Calculated properties

Compound	Symmetry	System	Functional	Remark	Calculated band gap [eV]	experimental value
Ru-Rh-Co compound Ru3RhCo3	R3m	(11-20) surface, 5.2 Å thin film	r2SCAN meta-GGA	-	0.0	-
Ga6Te5Se	Cm	-	DFT-LDA	-	0.7	-
rocksalt yttrium monosulfide	-	-	DFT (PBEsol)	-	0.0	band gap = 0 eV (a metal, no gap)
Zr-Ru-Zn compound Zr2RuZn	P4/mmm	(110) surface, 4.6 Å thin film	r2SCAN meta-GGA	-	0.0	-
In2Ga4As3Sb3	P31m	(10-10) surface, 12.7 Å film	HSE06 hybrid DFT	-	1.2	-
tantalum niobium phosphide Ta2NbP	-	(010)-oriented slab, about 14 Å thick, orientation given in the ordered crystal's axes, with molybdenum in place of the outermost niobium	HSE03	-	0.0	-
Mg-Sc-Pt-Au compound MgScPtAu	F-43m	(110) surface, 6.9 Å thin film	r2SCAN meta-GGA	-	0.0	-
lutetium iron germanide LuFe4Ge2	-	(100)-oriented slab, ≈10 Å thick, Ge → Si substitution at the outermost Ge sites	DFT (PBEsol)	-	0.0	-
Mg-Y-Sc compound Mg3Y2Sc	P4/mmm	-	DFT (PBEsol)	-	0.0	-
V2CSn MAX phase	P63/mmc	(11-20) surface, 7.7 Å film	r²SCAN+D3(BJ)-ATM+SOC	-	0.0	-
Ta-Mo compound TaMo10	C2/m	-	optPBE-vdW	-	0.0	-
Hf2Fe2Ir4CoNi3Ga4	Fmm2	-	DFT (PBEsol)	-	0.0	-
Ag6Al	I4/mmm	(101) surface, 8.7 Å film	HSE06 hybrid DFT	-	0.0	-
Ru4Ir4Co	-	(100) film, about 8 Å thick (on the ordered crystal's own axes), with Pt for the outermost Ir	r2SCAN meta-GGA	-	0.0	-
VNbRb2O2I8	P-1	-	HSE06+D3(BJ)	-	0.0	-
nickel disulfide (NiS2)	Pnnm	-	DFT-LDA	-	0.0	NiS2 (pyrite, Pa-3): band gap = 0.3 eV
ScCuOS	P4/nmm	(101) surface, 13.2 Å film	DFT-LDA	doubtful: the cells may differ in a second way, such as a distortion that only some of them made, so their differences needn't come from the stated change	1.2	-
HfZrSn	P-62m	-	DFT-LDA	-	0.0	-
Zr-Ta-Ir compound Zr2Ta3Ir	P63/mmc	(10-10) surface, 14.3 Å thin film	HSE06 hybrid DFT	-	0.0	-
Ti13Ni2	P-1	(110) surface, 8.3 Å film	DFT-LDA	-	0.0	-
PbSbO2I	Cmcm	-	HISS	-	2.9	PbSbO2I (alloy, I4/mmm): band gap = 2.48 eV (UV/Vis diffuse reflectance)
Pb7Se6Te	C2/m	-	HSE06 hybrid DFT	-	0.8	-
CaCu2Al	R3m	(11-20) surface, 10.4 Å film	HSE06 hybrid DFT	-	0.0	-
CaLaCuTe3	P21/m	-	HSE06 hybrid DFT	-	1.1	-
barium silver hafnium selenide BaAg2HfSe4	I222	(001) surface, 12.8 Å thin film	HSE06 hybrid DFT	-	2.1	-
TiNb4	C2/m	(100) surface, 20.2 Å film	HSE06 hybrid DFT	-	0.0	-
barium copper arsenide BaCu4As2	R-3m	-	HISS	-	0.0	-
Ni2As	Fm-3m	(111) surface, 6.2 Å film	HSE06 hybrid DFT	-	0.0	-
cesium thallium niobium telluride CsTl2NbTe4	I-42m	(001) surface, 9.0 Å thin film	DFT (PBEsol)	-	1.6	-
titanium carbide Ti6C5	-	(110)-oriented slab, ≈9 Å thick, Ti → Hf substitution at the outermost Ti sites	HISS	-	0.0	-
Zn5S2SeTe2	I-4m2	(100) surface, 8.1 Å thin film	HSE06 hybrid DFT	-	2.3	-
Ni-Cu-Al compound NiCu2Al2	Cm	(010) surface, 5.3 Å thin film	HISS	-	0.0	-